Formula; Symmetry; Theory; Volume [Å³/atom]; experiment
Cd4Al3GaBi4Te4; R3m, rhombohedral; DFT (r2SCAN); 33.6; -
NaBeSb; P4/nmm, tetragonal; DFT (r2SCAN); 21.4; NaBeSb (P63/mmc): volume = 23.10 Å³/atom (diffraction)
InGa2S2Se; Cm, monoclinic; r²SCAN+D3(BJ); 24.7; -
MnFe5; P6/mmm, hexagonal; hybrid DFT (HSE06); 9.8; -
In3Ga2Sn2; C2/m, monoclinic; DFT (r2SCAN); 24.4; -
ZnIn5Ga4; C2/m, monoclinic; DFT-PBEsol; 21.7; -
Al2Se5; C2/m; HSE06+D3; 25.7; -
HfTiV2N4; R3m, rhombohedral; MACE-MPA-0 (machine-learned potential); 9.7; -
V3Ir5; Amm2, orthorhombic; hybrid DFT (HSE06); 13.5; -
HgZnSeTe; Pmn21, orthorhombic; MACE-MPA-0 (machine-learned potential); 29.8; -
FeIr2Ni8; C2/m, monoclinic; DFT-PBEsol; 11.2; -
CsO4Br; I41/amd; SevenNet-l3i5 (machine-learned potential); 22.0; volume = 20.42 Å³/atom (diffraction)
Cu2Au6In; Immm, orthorhombic; PET-MAD-S 1.6 (machine-learned potential); 16.9; -
MgBeSnPbAs4; I-4, tetragonal; hybrid DFT (HSE06); 25.3; -
Hf5NbC3; P31m, trigonal; PET-OMat-S (machine-learned potential); 16.1; -
LuNi4Cd; F-43m; DFT (r2SCAN); 13.8; -
Sc6O5; C2/m, monoclinic; DFT (r2SCAN); 12.1; -
Ag5Au3Al6; Amm2, orthorhombic; DFT (r2SCAN); 16.4; -
Cu3AgGa4O8; R-3m, rhombohedral; DFT (r2SCAN); 11.2; -
Sn3PtS8; P2/m; HSE06+D3; 22.3; -
Li3TaNb2Co3Al3; Cc, monoclinic; r²SCAN+rVV10; 13.3; -
Ta2W9Mo; P-3m1; r²SCAN+D3(BJ)-ATM; 16.1; -
HfZr3Pt4Pd8; I4/mmm; DFT-PBEsol; 15.7; -
Mg2La3In; P4/mmm, tetragonal; r²SCAN+SOC; 31.4; -